Computed values

DFT (r2SCAN) predicts that Mo7Ge (Pm-3) has a volume of 15.5 Å³/atom.
DFT (r2SCAN) gives ScZrAl$_{4}$ (F$\bar{4}$3m, no. 216) a volume of 17.7 Å³/atom.
DFT (PBEsol) predicts that zincblende beryllia has a volume of 6.9 Å³/atom. In the lab, BeO (P63mc) shows a volume of 6.90 Å³/atom (diffraction).
DFT (PBEsol) predicts that magnesium nitride (Mg$_{3}$N$_{2}$) (P6$_{3}$/mmc, no. 194) has a volume of 12.6 Å³/atom.